DFT results

PbSnTe₂ (space group P4/mmm) (-0.75% isotropic strain within the (001) plane) was studied in DFT (PBEsol), where its V/N equals 31.8 Å^3/atom. Within MACE-MPA-0 (machine-learned potential), Ti2CSn (space group Ama2) is found to have a V/N of 18.7 Å^3/atom. Within DFT (PBEsol), Cr2Se3 (space group P-31c) is found to have a V/N of 19.3 Å^3/atom. Measurements on Cr2Se3 (R-3) find a volume of 19.49 Å³/atom (diffraction). InB₂Al₂P₅ (space group C222₁) was studied in r2SCAN meta-GGA, where its V/N equals 17.6 Å^3/atom. Within DFT (PBEsol), ordered PbHf₀.₂₅Zr₀.₇₅S₃ (space group Pm) is found to have a V/N of 23.1 Å^3/atom. Within MACE-MPA-0 (machine-learned potential), Ir3NiSi2 (space group I-42d) is found to have a V/N of 14.5 Å^3/atom. ZrPdAuTl (space group F4̄3m) was studied in r2SCAN meta-GGA, where its V/N equals 19.1 Å^3/atom. Sc₂Hf₂Pd₉Pt₃ (space group Cm) was studied in r2SCAN meta-GGA, where its V/N equals 15.8 Å^3/atom.